Crystal	Space group	Case	Method	Remark	Result	expt.
V5O12	P-1	-	r2SCAN+U	-	magnetization M 0.00 μ_B/atom	-
YZr2N	P-3m1	interstitial He	r²SCAN	-	binding energy of a single interstitial He atom -1.47 eV; ΔV_rel(He_i) 2.2 Å^3; difference in total cell magnetic moment (with minus without one interstitial He atom) 0.73 Bohr magnetons	-
Ni8PdPt3Ir4O32	Pmm2	(010) surface plane, slab: large	RPBE	-	RPBE-calculated adsorption energy E_ads for OH 1.52 eV; RPBE-calculated adsorption energy E_ads for OOH 4.38 eV; OH adsorption energy minus OOH adsorption energy using the RPBE functional -2.87 eV	-
Ni7AuGa16S32	C2/m	-	r2SCAN+rVV10	-	crystal density 4.16 g/cm3; energy relative to competing phases 25 meV/atom; cohesive energy of the solid 4.01 eV/atom	-
PtP2O6	C2/c	-	r²SCAN	-	crystal density 4.69 g/cm3; energy relative to competing phases 75 meV/atom; cohesive energy of the solid 5.02 eV/atom	-
V2GeSiAs2	P-4m2	-	revTPSS	-	magnetization M 0.00 μ_B/atom	-
TiTa2W3Re4	R-3m	(11-23) surface plane	r²SCAN	-	surface formation energy 3.72 J/m2	-
CuCrO2	R-3m	-	r2SCAN+U	-	highest magnetic moment on any atom 2.44 Bohr magnetons; μ0M 0.00 T; ferromagnetic stabilization energy relative to the lowest competing magnetic order -4 meV per magnetic atom	ordered moment = 2.8 μB (for Cr, give or take 0.2, the largest moment of an elliptical helix, at 5 K, by neutron diffraction, on a single crystal)
Li3Ni2Ga3	R-3m	-	r²SCAN	-	volume per atom 12.8 A^3/atom	-
AgCuMgSiTe4	Pc	-	r2SCAN+rVV10	-	volume per atom 29.0 A^3/atom	-
Ba5In3HfTa3O18	C2/m	-	r2SCANh	-	magnetization M 0.00 μ_B/atom	-
Y2RuIr3	R-3m	(01-12) surface plane	r²SCAN	-	surface formation energy 2.09 J/m2	-
LiSi3CN3	Cmc21	-	a calculation of effective masses (r2SCAN on HSE06's structure, without spin-orbit coupling)	-	absolute CBM offset between spin channels 0.00 eV; interband spacing to the next-higher band at the electron band edge 0.40 eV; minimum VB1–VB2 splitting over states near the VBM 0.00 eV; lowest hole effective mass in any crystal direction 1.53 mₑ; hole effective mass in the heaviest direction 5.82 mₑ; splitting between the spin-up and spin-down valence band maxima 0.00 eV	-
AgCuGa2O4	P-6m2	-	r²SCAN	-	formation energy per atom -1.46 eV/atom	-
MgZn3O4	Cm	-	the study of doping limits (r2SCAN, against HSE06's band edges)	-	n-type doping limit below the CBM -1.53 eV; p-type pinning level E_pin − E_VBM 0.25 eV; lower of the n-type and p-type doping limits -1.53 eV	-
Pd3Ag	Pm-3m	(221) surface plane	r²SCAN	-	surface formation energy 1.54 J/m2	-
Ca2MgCl6	C2/m	-	r2SCAN+rVV10	-	magnetization M 0.00 μ_B/atom	-
Ca6FeCrN6	R3	-	r²SCAN	-	bulk modulus B 83 GPa	-
KSr5Mn6O18	P63/mcm	-	r2SCAN+U	-	highest magnetic moment on any atom 2.50 Bohr magnetons; μ0M 0.00 T; modulus of the electron spin polarization P(EF) 0.00 %; ferromagnetic stabilization energy relative to the lowest competing magnetic order -59 meV per magnetic atom	-
BeCoAlO4	P4122	-	r²SCAN	-	r2SCAN full-QHA average linear CTE at 300 K 5.6 ppm/K; fraction of the positive contribution to thermal expansion canceled by modes with negative Grüneisen parameters at 300 K (r2SCAN) 0.00 %	-
Ti3O4	P-1	-	r2SCAN+U	-	crystal density 4.44 g/cm3; energy relative to competing phases 68 meV/atom	-
Cu3Be3AlSiTe8	P-4	(102) surface plane	r2SCAN+rVV10	may be polar	surface formation energy 0.60 J/m2	-
Y2Sc2O	P4/mmm	(110) surface	r2SCAN+rVV10	-	surface formation energy 1.32 J/m2	-
NiCr2O7	P21	-	r2SCAN+U+rVV10	-	crystal density 3.16 g/cm3	-